Sn2TaS4Se2, tellurium on the sulfur site (TeS) (next to 3 Sn) in a sheet, 1 out of 12 by DFT-r2SCAN => substitution energy 0.69 eV
ordered Cd0.375Zn0.625Se (space group Pmm2) by DFT-r2SCAN => lattice constant a 4.108 Å, lattice constant b 4.108 Å, lattice constant c 23.60 Å
Ga3Ba2Ge (space group P6/mmm) by vdW-DF-C09 (remark: doubtful: it includes the strain energy of another functional's geometry) => energy of mixing from BaGa2 and BaGe2 in the P6/mmm structure -52.23 meV/atom
Pd2Ni2Zn3 (space group R-3m), (110) surface, 10.5 Å film by DFT-r2SCAN => calculated band gap 0.00 eV
Os2Ba6N6O (space group R-3), neutral osmium-site vacancy (VOs), 30-atom simulation cell by DFT-PBEsol => density of states within about 0.4 eV of the Fermi level 0.543 states/eV per atom, spin polarisation near the Fermi level 5.77 %, net spin moment of the cell 3.018 μB, largest spin moment on one atom 0.283 μB
VMgN2 (space group R-3m), (10-10) surface plane, film 5.8 angstroms in thickness by PBEsol+DMFT => calculated band gap 0.00 eV
Fe7V6 (space group R-3m), (10-11) surface plane, film 7.8 angstroms in thickness by DFT-r2SCAN (remark: doubtful) => work function 4.04 eV
NiC4N2H8O4 (space group C2/m), isolated sheet, 1L by r2SCAN+rVV10 (remark: doubtful) => electron effective mass 3.81 m_e
Zn2Fe (space group I4/mmm), (110) surface plane, film 9.1 angstroms in thickness by DFT (LDA) => work function 3.82 eV
Mn3Co (space group P63/mmc) by DFT-r2SCAN => density of states within about 0.4 eV of the Fermi level 1.063 states/eV per atom
CoZnSn (space group Ama2) by DFT-PBEsol => bulk modulus 105 GPa
Ca2MgCu2 (space group P-3m1), neutral Ca vacancy, 30-atom cell, from the pure elements by DFT-PBEsol (remark: doubtful) => formation energy 1.79 eV
SnLa2I2 (space group P-3m1), isolated sheet, 3-layer slab by vdW-DF3-opt2 => ionization potential 4.67 eV
zinc-blende ZnTe, vanadium on the zinc site, 6.25% V doping by revM06 => calculated gap between filled and empty levels 1.849 eV, net spin moment of the cell 3 μB, largest spin moment on one atom 2.727 μB
HfPbO3 (space group P-1), fluorine on the oxygen site (FO) (next to 3 Hf), 1 out of 18 by r2SCAN+rVV10 => substitution energy 1.02 eV
CuAg3La4 (space group P4/mmm), (110) surface plane, film 7.8 angstroms in thickness by DFT-PBEsol => calculated band gap 0.00 eV
Ir3Rh (space group I4/mmm), (100) surface, 5.7 Å film by DFT-r2SCAN (remark: doubtful) => density of states within about 0.2 eV of the Fermi level 1.291 states/eV per atom
InNa3P2 (space group P2_1/c), germanium on the indium site (GeIn) (site 1 of 2), 1 out of 8 by DFT-PBEsol => calculated widest gap near the Fermi level 0.606 eV, calculated gap between filled and empty levels 0.000 eV [expt.: undoped InNa3P2 (P21/c): band gap 1.37 eV (powder, UV-Vis reflectance)]
MgScNi (space group P4/mmm), (110) surface, 9.0 Å film by HSEsol (remark: doubtful: it includes the strain energy of another functional's geometry) => surface energy 1.26 J/m2
AuNiTe4 (space group P2/m), aluminum on the gold site (AlAu), 1 out of 4 by DFT-r2SCAN => substitution energy -0.58 eV
PdSrP (space group P6_3/mmc), sulfur on the phosphorus site (SP), 1 out of 8 by DFT-HSE06 (remark: doubtful) => substitution energy -1.00 eV
BiAs3Se6 (space group P21/m) by EV93 => hole mass (harmonic mean over directions) 0.577 m_e
HoOH (space group F-43m), (110) surface plane, film 3.7 angstroms in thickness by DFT-r2SCAN => ionization potential 4.83 eV
SnY4N2S (space group P-6m2) by DFT-HSE06 => density of states within about 0.4 eV of the Fermi level 0.283 states/eV per atom
W2Re3Ta2 (space group Cm) by BEEF-vdW => density of states within about 0.4 eV of the Fermi level 0.606 states/eV per atom
Pd2B (space group Pnnm), (001) surface plane, film 6.2 angstroms in thickness by DFT-PBEsol (remark: doubtful) => density of states within about 0.2 eV of the Fermi level 0.403 states/eV per atom
InRh2Mg (space group Fm-3m), (110) surface plane, film 8.9 angstroms in thickness by vdW-DF3-opt1 (remark: doubtful) => density of states within about 0.2 eV of the Fermi level 0.554 states/eV per atom
NbTi2Mg (space group P4/mmm), zirconium on the titanium site (ZrTi), 1 out of 16 by DFT-HSE06 => density of states within about 0.4 eV of the Fermi level 0.947 states/eV per atom
In2AlP2As (space group P3m1), neutral In vacancy (site 1 of 4), 48-atom cell by DFT-HSE06 (remark: doubtful: the run may have ended in a false, metastable or unconverged electronic or spin state) => calculated widest gap near the Fermi level 0.885 eV, calculated gap between filled and empty levels 0.000 eV
Cr2WV (space group P4/mmm), neutral vanadium-site vacancy (v(V)), 32-atom simulation cell by DFT-r2SCAN => mean outward shift of the defect site's first shell of neighbours -0.016 Å, largest shift of a host atom 0.016 Å
Zn3AuCa (space group I4mm), (100) surface plane, film 4.1 angstroms in thickness by DFT-r2SCAN (remark: doubtful) => density of states within about 0.2 eV of the Fermi level 0.490 states/eV per atom
FeMn2B2 (space group P4/mbm) by DFT-r2SCAN (remark: doubtful) => lowest optical phonon at the zone centre (negative if imaginary) 217.3 cm⁻¹